Calculated properties

Sn2InAlSr2 [No. 186] by r²SCAN -> density 5.077 g/cm³, mean distance to the nearest neighbour 3.010 Å, lattice constant a 4.717 Å, lattice constant c 18.82 Å, mean distance from In to its 7 nearest neighbours 3.113 Å, mean distance from Al to its 7 nearest neighbours 3.089 Å
Bi2Sb2Se3Te3 [No. 8], two-dimensional crystal, 1 ML by r2SCAN+rVV10 (remark: doubtful) -> electron affinity 4.7 eV
ordered NaCl0.5Br0.5 [No. 166] by MS2 -> calculated smallest direct gap 4.862 eV
Sn4CuAu3(100) [No. 12], film thickness 16.5 Å by GGA-PBE -> density of states within about 0.2 eV of the Fermi level 0.464 states/eV per atom
alpha-silicon nitride by HSEsol -> calculated widest gap near the Fermi level 6.018 eV, calculated gap between filled and empty levels 6.018 eV; vs measured: optical gap 5.6 eV (powder, diffuse reflectance edge)
lithium chromium oxide [No. 12], neutral V_Li, 32-atom supercell by HSE -> calculated widest gap near the Fermi level 3.887 eV, calculated gap between filled and empty levels 0.000 eV
FeCo(010) [No. 11], film thickness 16.0 Å by EAM (force field) -> surface energy 1.8 J/m²
gamma-indium monoselenide [No. 160], two-dimensional crystal, 1 ML by LDA -> electron affinity 4.8 eV; vs measured: InSe (layered, R3m): electron affinity 4.45 eV (few layers)
Al2BP3(100) [No. 119], film thickness 7.2 Å by GGA-PBEsol -> ionization energy 5.1 eV
SnZnSi2O7 [No. 5], Ge_Si, site fraction 1/6 by PET-OMat-S+D3(BJ) (machine-learned potential) -> substitution energy 3.5 eV
Zr2CN(110) [No. 123], film thickness 9.3 Å by RPBE -> density of states within about 0.2 eV of the Fermi level 0.205 states/eV per atom
MoGe2 [Pnma], (001) surface, 17.1 Å film by LDA (remark: doubtful: it includes the strain energy of another functional's geometry) -> surface energy 2.5 J/m²
Zn4TeSSe2 [No. 6] by GGA-PBEsol (remark: doubtful) -> mean electronic relative permittivity 7.558, long-wavelength refractive index (mean over directions) 2.749
Al2Ga2InP5(100) [No. 44], film thickness 7.8 Å by PET-OMAD-S (machine-learned potential) -> surface energy 0.9 J/m²
TaNbSe2S2I4, sheet by r²SCAN (remark: doubtful: it includes the strain energy of another functional's geometry) -> energy of mixing from NbSeSI2 and TaSeSI2 as such sheets -1.701 meV/atom
Ga2SeS [R3m], sheet, 1 layer by r2SCAN+D3(BJ) (remark: doubtful) -> ionization energy 6.5 eV
antimony sulfide [No. 12] by HSE06@PBE -> calculated band gap 1.4 eV; vs measured: Sb2S3 (Pnma): band gap 1.7 eV (0 K)
GeBi3SbTe7 [No. 156], neutral Te_Bi (site 1 of 3), 36-atom supercell by rev-vdW-DF2 -> mean outward shift of the defect site's first shell of neighbours -0.037 Å, largest shift of a host atom 0.072 Å
rutile-type ruthenium(IV) oxide, neutral O_i, 24-atom simulation cell, Ru-rich chemical potentials by GGA-PBEsol -> formation energy 4.6 eV
thallium hexachlorostannate(111) [No. 225], film thickness 17.8 Å by GGA-PBE -> electron affinity 4.8 eV
ordered Ta0.5Nb0.5C [No. 166] by WC -> density of states within about 0.4 eV of the Fermi level 0.345 states/eV per atom
Sn2AgLi2, (001)-oriented film, thickness t ≈ 10 Å (ordered-cell indices), Cd substitution at the outermost Li sites by revPBE (remark: doubtful) -> density of states within about 0.2 eV of the Fermi level 0.530 states/eV per atom
IrWO4(100) [No. 113], film thickness 6.9 Å by GGA-PBEsol -> surface energy 1.3 J/m²
SnFe3 [No. 194] by r²SCAN -> magnetic moment 1.9 μB per atom; vs measured: saturation moment per atom 1.7 μB (single crystal, 2 K, SQUID magnetometry)